r²SCAN predicts that VCoB3 (Cmcm) has a bulk elastic modulus of 307 GPa.

r2SCAN+U predicts that β-iron(II) sulphate has a bulk elastic modulus of 76 GPa.

r²SCAN predicts that LaFeTeO6 (P-31c) has a bulk elastic modulus of 140 GPa.

r²SCAN gives Ti3ON (R3c) a bulk elastic modulus of 229 GPa.

r2SCAN+U predicts that CaV3O7 (Pnma) has a bulk elastic modulus of 59 GPa.

r²SCAN gives Sr3Pd2Au9 (Immm) a bulk elastic modulus of 86 GPa.

r²SCAN predicts that TbCo9Si2 (I4_1/amd) has a bulk elastic modulus of 164 GPa.

r²SCAN predicts that Zn4TeSe2S (I-42m) has a bulk elastic modulus of 63 GPa.

r2SCAN+U gives BaSrMn2O6 (P6_3/mmc) a bulk elastic modulus of 137 GPa.

r²SCAN predicts that AgNO3 (R3c) has a bulk elastic modulus of 32 GPa. Experiment gives AgNO3 (Pbca) a bulk modulus of 28.8 GPa.

r2SCAN+U gives calcio-olivine (calcium orthosilicate) a bulk elastic modulus of 99 GPa. In experiments on Ca2SiO4 (P21/c), the bulk modulus is 103 GPa (powder).

r²SCAN predicts that Fe7Ni (Im-3m) has a bulk elastic modulus of 193 GPa.